Simulation summary

tetragonal Y3Ag2Al [P4/mmm], (1 1 0)-oriented surface, 5.0 Å thick film
functional: r2SCAN meta-GGA
theoretical electronic band gap: 0.00 eV

Rb3NaMo2O8 [P-3m1]
functional: DD-PBE0
theoretical largest gap near E_F: 8.074 eV
theoretical occupied-unoccupied gap: 8.074 eV
expt.: optical gap 4.84 eV (UV-vis-NIR diffuse reflectance edge)